Task: estimate the DFT-HSE06 result for Pd3NaB in #191.
Answer: density of states N(E) averaged over approximately EF ± 0.2 eV 0.150 states/eV per atom, G_Hill 24.28 GPa, E_VRH 68.07 GPa, elastic stiffness coefficient c11 204.7 GPa, elastic stiffness coefficient c12 92.24 GPa and elastic stiffness coefficient c13 42.48 GPa

Q: What does MACE-MPA-0 (machine-learned potential) give for InGa4P2Bi3 in #119?
A: The G_Hill is 19.00 GPa, the E_VRH is 50.67 GPa, the elastic stiffness coefficient c11 is 76.66 GPa, the elastic stiffness coefficient c12 is 31.01 GPa, the elastic stiffness coefficient c13 is 44.09 GPa and the elastic stiffness coefficient c33 is 64.31 GPa.

Task: estimate the DFT-r2SCAN result for alpha-AlAgO2 (-0.5% (0001) biaxial strain).
Answer: volume 10.9 Å³/atom
Experimentally, unstrained AlAgO2 (P63/mmc) has a volume of 11.09 Å³/atom (diffraction).

Q: What does DFT-HSE06 give for K2Li2ThO4 in C2/m?
A: The lowest zone-center optical phonon frequency (negative if imaginary) is 76.99 1/cm.

Task: estimate the DFT-PBEsol result for InLa3Mg2 in #123.
Answer: G_Hill 19.80 GPa, E_VRH 50.87 GPa, elastic stiffness coefficient c11 50.65 GPa, elastic stiffness coefficient c12 35.06 GPa, elastic stiffness coefficient c13 33.73 GPa and elastic stiffness coefficient c33 48.10 GPa

Q: What does PET-OMat-S (machine-learned potential) give for ordered Ga0.75Al0.25N in #25?
A: The volume is 11.5 Å³/atom.

Q: What does SCAN give for Ca2PdAuP2 in P-6m2?
A: The volume is 20.1 Å³/atom.

Task: estimate the DFT-HSE06 result for PtZrHfTe4S2 in #8 (remark: doubtful: it includes the strain energy of another functional's geometry).
Answer: formation energy referenced to the Cm phases of HfZrPtS6 and HfZrPtTe6 116.0 meV/atom